Computed values

We ran GGA-PBEsol on Pb substituting for Hf in HfZrTi2N4 [I4/mmm] (1 in 4) and found that its density of states within about 0.4 eV of the Fermi level is 0.390 states/eV per atom.

When the VTiSi4(010) surface [Amm2] (slab thickness = 3.5 Å) is calculated with GGA-PBEsol, the density of states within about 0.2 eV of the Fermi level is 1.218 states/eV per atom.

We ran PET-MAD-S 1.6+D3(BJ) (machine-learned potential) on a neutral Te-on-Se antisite (site 4 of 4) in Mo4S3Se4Te [Cm] (24-atom cell, from the pure elements) and found that its formation energy is 0.74 eV.

We ran GGA-PBE on the NbVCN(11-20) surface [P3m1] (slab thickness = 8.7 Å) and found that its work function is 3.91 eV.

As measured, CoSi2 (Fm-3m) has a work function of 4.77 eV (photoemission in ultrahigh vacuum). When the (111) surface of fluorite-type CoSi2 [Fm-3m] (18.6 Å film) is calculated with r²SCAN, the work function is 5.24 eV.

We ran DFT-LDA on AlCo3Fe2 [P4/mmm] and found that its magnetic moment is 1.64 μB/atom.

When a 2D form of W2NbTaS8 is calculated with rev-vdW-DF2, the density of states within about 0.4 eV of the Fermi level is 0.401 states/eV per atom.

When the WGeSi(100) surface [I4mm] (slab thickness = 6.6 Å) is calculated with WC, the density of states within about 0.2 eV of the Fermi level is 0.760 states/eV per atom.

We ran r²SCAN on a Ti_{W} center in Mo2WTa [P2/m] (x_Ti = 25%) and found that its lattice constant a is 2.781 Å, its lattice constant b is 4.467 Å, its lattice constant c is 5.302 Å, its mean distance from the doped site to its 8 nearest neighbours is 2.772 Å and its change in volume per atom is -0.075 %.

We ran PBE+D4 on the Al4InP3As2(010) surface [Cm] (slab thickness = 4.0 Å) and found that its electron affinity is 3.83 eV.

When the Ni6Pt(100) surface [C2/m] (slab thickness = 5.0 Å) is calculated with PET-OMat-S (machine-learned potential), the surface energy is 2.40 J/m2.

Experiment gives GaSb (F-43m) a band gap of 0.72 eV (zinc blende, 300 K, optical absorption). When zinc-blende GaSb [F-43m] is calculated with rev-vdW-DF2, the calculated band gap is 0.00 eV.

When a sheet of Sn3S2Se4 [Cm] (2 layers) is calculated with r²SCAN, the calculated smallest direct gap is 1.000 eV.

In the lab, Nb (Im-3m) shows a band gap of 0 eV (a metal, no gap). When bcc Nb is calculated with MS2, the calculated band gap is 0.00 eV.

We ran GGA-PBE on Al substituting for Si (6-fold site) in Ge3Si3N8 [Imm2] (1 in 6) and found that its lattice constant a is 5.709 Å, its lattice constant b is 5.719 Å, its lattice constant c is 8.079 Å, its mean distance from the doped site to its 6 nearest neighbours is 1.997 Å and its change in volume per atom is 1.144 %.

When the Ga3Y(0001) surface [P63/mmc] (slab thickness = 4.5 Å) is calculated with GGA-PBE (remark: doubtful), the density of states within about 0.2 eV of the Fermi level is 0.367 states/eV per atom.